DFT results

MgCdZn2O4 [P4mm, tetragonal]
functional: PBE+D3
V/N: 10.9 Å³ per atom

Ag3Cu9Sn4 [Pm, monoclinic]
functional: RPBE
V/N: 16.6 Å³ per atom

manganese diboride (MnB2) [P6/mmm, hexagonal], -2.4% isotropic strain within the (11-20) plane
functional: DFT (PBE)
remark: not the ground state
V/N: 7.3 Å³ per atom
experiment: unstrained MnB2 (P6/mmm): volume = 7.92 Å³/atom (diffraction)

1T-nickel ditelluride [P-3m1, trigonal], +2% isotropic strain within the (0001) plane
functional: PBE+D3(BJ)
V/N: 22.1 Å³ per atom
experiment: unstrained NiTe2 (P-3m1): volume = 22.94 Å³/atom (diffraction)

Zn2Hg2S3Se [R3m, rhombohedral]
functional: DFT (PBE)
V/N: 24.2 Å³ per atom

lanthanum aluminum oxide (LaAlO3) [I4/mcm, tetragonal]
functional: optB88-vdW
V/N: 11.2 Å³ per atom
experiment: LaAlO3 (Pm-3m): volume = 11.08 Å³/atom (diffraction)

AlB5N6 [R32, rhombohedral], -1% isotropic strain within the (0001) plane
functional: GFN1-xTB (tight binding)
V/N: 10.1 Å³ per atom

PbSrHf2O6 [Pmm2, orthorhombic]
functional: SevenNet-l3i5 (machine-learned potential)
V/N: 14.4 Å³ per atom

Y3GaN4 [P3m1, trigonal], P = 8 GPa
functional: DFT (PBE)
V/N: 15.3 Å³ per atom

AuNi3 [Pm-3m]
functional: MACE-MPA-0 (machine-learned potential)
V/N: 12.7 Å³ per atom

Au3La [Fm-3m, cubic]
functional: DFT (PBE)
V/N: 22.7 Å³ per atom

MgSn2O4 [C2/m]
functional: DFT-LDA
V/N: 13.0 Å³ per atom

HfWGe2Si2 [C2, monoclinic]
functional: PET-OMat-S (machine-learned potential)
V/N: 15.7 Å³ per atom

WMoTe4 [P-6m2], -0.8% uniaxial strain along [1-100]
functional: rVV10
V/N: 26.5 Å³ per atom

GeTa2C2Sn [P3m1, trigonal]
functional: DFT (PBE)
V/N: 17.5 Å³ per atom

FeAu7 [I4/mmm, tetragonal], uniaxial [110] strain of +1%
functional: DFT (PBEsol)
V/N: 16.6 Å³ per atom